Computed values

## MoAg (space group Cmmm), -1% uniaxial strain along [001]
PET-OMAD-S (machine-learned potential) results
lowest zone-center optical phonon frequency (negative if imaginary): 69.33 cm^-1

## rhombohedral Ta4ZrC5 (space group #166), [0001] axis strained uniaxially by +0.8%
PET-MAD-S 1.6 (machine-learned potential) results
cell volume per atom: 11.5 Å³/atom

## rhombohedral ordered Mg0.8Cd0.2S (space group #160)
r2SCAN results
calculated band gap Eg: 2.84 eV

## orthorhombic CuAgS (space group #63), under 20 GPa pressure
r²SCANh results
remark: doubtful: the step to a band edge, which was taken from another method's bands, may not hold here
calculated band gap Eg: 0.00 eV
measured: CuAgS (room-temperature orthorhombic (beta), Cmc21) at ambient pressure: band gap = 1.25 eV (powder, 300 K, diffuse reflectance)

## LuYAu6 (space group R-3m)
MACE-MPA-0 (machine-learned potential) results
cell volume per atom: 20.2 Å³/atom

## SrCo2O3 (space group Cmmm), +0.8% biaxial strain in the (010) plane
CHGNet 0.3.0 (machine-learned potential) results
remark: doubtful: it relaxed to a cell whose proportions differ from the given one's by over 8%
strain-induced change in total energy: 0.450 meV per atom
average of the two in-plane principal stresses (tension taken as positive): 0.531 GPa

## orthorhombic ordered Nb0.75Ta0.25O2 (space group #21), -2% isotropic strain within the (100) plane
PBEsol results
cell volume per atom: 11.4 Å³/atom

## Hf3S5Se, sheet, biaxial strain ε∥ = -0.75%
RPBE results
hole effective mass mh* harmonically averaged over directions: 0.262 m0
strain-induced change in total energy: 1.705 meV per atom
mean in-plane 2D stress (positive = tensile): -0.690 N/m

## tetragonal ordered CaZr0.5Ti0.5O3 (space group #123)
PBE results
calculated direct band gap: 2.523 eV

## alpha-SnPbF4 (space group #129)
rev-vdW-DF2 results
ΔE relative to the C2221 (form 1) polymorph: -16.96 meV per atom

## rhombohedral ordered Mg1.5Zn0.5SiO4 (space group #166)
PBEsol results
remark: doubtful
hole effective mass mh* harmonically averaged over directions: 1.373 m0

## rhombohedral ordered CdS0.5Se0.5 (space group #160), +1.5% isotropic strain within the (0001) plane
HSE06@PBE results
calculated direct band gap: 1.524 eV

## hexagonal Cr3Te2Se (space group #187), using the V3Te2Se cell parameters
PBE results
magnetic moment per atom: 1.81 μ_B/atom

## SrCaPt10 (space group P6/mmm)
PET-MAD-S 1.6 (machine-learned potential) results
ΔHf: -0.59 eV atom⁻¹

## AlB2-type YB2 (space group #191)
PBEsol results
elastic-constant Debye temperature TD: 796.4 K

## tetragonal ordered Ta0.5Nb0.5Se4 (space group #89)
HSE06 results
calculated band gap Eg: 0.00 eV